DFT results

## AuBiAs6P8 (space group Pnma)
r²SCAN results
formation energy: 0.0 eV/atom

## Pd-In compound Pd₃In (space group Pmmn)
LDA results
formation energy: -0.5 eV/atom
lab value: Pd3In (I4/mmm): formation enthalpy = -0.5509 eV/atom (powder, 320 K, liquid-tin solution calorimetry)

## DyO₂H₂Cl (space group P2₁/m)
rev-vdW-DF2 results
remark: 4f levels left out
computed band-gap energy: 4.6 eV

## scandium molybdenum boride (ScMo₃B₆) (space group Amm2)
r²SCAN results
mass density: 6.88 g/cc
cohesive energy of the solid: 6.41 eV/atom
D(E_F): 0.342 per eV per atom

## K₃SbS₃ (potassium thioantimonite) (space group R3m)
r²SCAN results
high-frequency dielectric constant ε_∞ (r2SCAN): 3.70

## TaS₂ (tantalum disulfide) (space group C2/m)
r²SCAN, from the Fermi surface results
average unscreened plasma frequency: 2.60 eV
lab value: TaS2 (P63/mmc): plasma energy = 2.98 eV (single crystal, in the basal plane, in-plane reflectivity)

## HIO3 (space group P212121)
r²SCAN+D4 results
computed band-gap energy: 3.9 eV

## ordered Na₀.₅Li₀.₅GaTe₂ (space group C2/c)
r²SCAN+rVV10 results
formation energy: -0.6 eV/atom

## thallium iron sulfide (TlFeS₂) (space group I4̄m2)
r²SCAN+rVV10 results
mass density: 6.07 g/cc
energy above the convex hull of competing phases: 38 meV/atom
cohesive energy of the solid: 3.88 eV/atom
lab value: TlFeS2 (raguinite): density = 6.4 g/cm³ (measured specific gravity)

## bismuth telluride (Bi₂Te) (space group P3̄m1)
LDA results
magnetic moment per atom: 0.0 μB/atom

## lithium chromium selenide (LiCrSe₂) (space group I4₁/amd)
r²SCAN results
formation energy: -1.0 eV/atom

## calcium zinc arsenide (CaZn₂As₂) (space group P3̄m1)
r²SCAN results
static dielectric constant ε_0: 19

## Tm6UO12 (space group R-3)
r²SCAN results
formation energy: -3.9 eV/atom

## lithium zinc aluminum hydride (Li₅Zn₂Al₅H₄) (space group R3̄m)
r²SCAN+rVV10, from the Fermi surface results
average unscreened plasma frequency: 5.69 eV

## sodium lithium zinc oxide (NaLiZnO₂) (space group P3m1)
r²SCAN results
remark: or more
interband spacing to the next-higher band at the electron band edge: 5.00 eV
smallest vertical gap to the next band up among states near the conduction band edge: 5.00 eV

## scandium hafnium nitride (Sc₂HfN) (space group P6₃/mmc)
GGA-PBEsol results
electron-phonon resistivity at 300 K: 116 uOhm cm

## Li3Ge2Cl7 (space group P-1)
HSE06 results
computed E_g (direct): 4.25 eV

## AgICl₄ (space group I4/mcm)
r²SCAN+D4 results
principal component of the electric field gradient at the iodine nucleus: -179.88 10²¹ V/m²
EFG asymmetry parameter η at I: 0.03
¹²⁷I NQR frequency ν_2 (±3/2 ↔ ±5/2): 897.6 MHz

## La2Th (space group Immm)
r²SCAN results
V/N: 35 Å^3/atom

## Pd-Pt-Tl compound Pd₂PtTl₃ (space group Cmmm)
r²SCAN results
V/N: 22 Å^3/atom

## potassium beryllium fluoride (K₃Be₂F₇) (space group C222₁)
r²SCAN results
electronic part of the relative permittivity (ε_el): 1.85

## CsLaS2 (space group R-3m)
r²SCAN+rVV10 results
lowest Γ-point optical vibrational wavenumber: 58 cm⁻¹
ω_max(Γ) with LO–TO splitting: 279 cm⁻¹

## LiBrO3 (space group P63)
r²SCAN results
computed band-gap energy: 5.0 eV

## calcium zirconium sulfide (Ca₂Zr₂S₅) (space group P3̄m1)
GGA-PBE results
formation energy: -1.8 eV/atom

## Ca2CoFeO6 (space group R-3)
r²SCAN+U results
computed E_g (direct): 0.60 eV

## scandium indium oxide (ScIn₃O₆) (space group R3)
a calculation of effective masses (r²SCAN on HSE06's structure, without spin-orbit coupling) results
hole effective mass in the lightest direction: 2.78 mₑ
highest hole effective mass in any crystal direction: 4.36 mₑ
VB1–VB2 splitting at the VBM: 0.22 eV
smallest vertical gap to the next band up among states near the conduction band edge: 2.76 eV
minimum splitting between the top two valence bands near the VBM: 0.00 eV

## strontium palladium phosphide (Sr₆Pd₃P₅) (space group Cm)
r²SCAN results
current spin polarisation (positive for majority spin): 0.0 %
smallest unscreened plasma frequency for any polarisation direction: 0.33 eV
largest plasma energy ħω_p along any direction: 2.90 eV
resistivity scaling figure of merit ρ_0 × λ: 51.3 10⁻¹⁶ Ω m²
resistivity–mean free path product along the most favorable axis: 32.9 10⁻¹⁶ Ω m²
v_F (rms): 4.52 10⁵ m/s

## MgSn(BO3)2 (space group R-3)
r²SCAN, of the electrons alone, at long wavelengths results
index of refraction (n): 1.781
refractive index anisotropy (Δn): 0.123

## Ti₁₁Li₄B₆O₁₂ (space group P321)
r²SCAN results
harmonic vibrational heat capacity per unit volume at 298 K calculated with r2SCAN: 3.28 MJ/(m³·K)

## PrGaO3 (space group Pnma)
r²SCAN results
mass density: 7.34 g/cc
energy above the convex hull of competing phases: -11 meV/atom
lab value: density = 7.399 g/cm³ (perovskite, from unit-cell volume)

## Ru₂YB₂C (space group I4/mmm)
r²SCAN results
magnetic moment per atom: 0.0 μB/atom

## CsBO(OH)2 (space group Cmm2)
r²SCAN results
formation energy: -1.8 eV/atom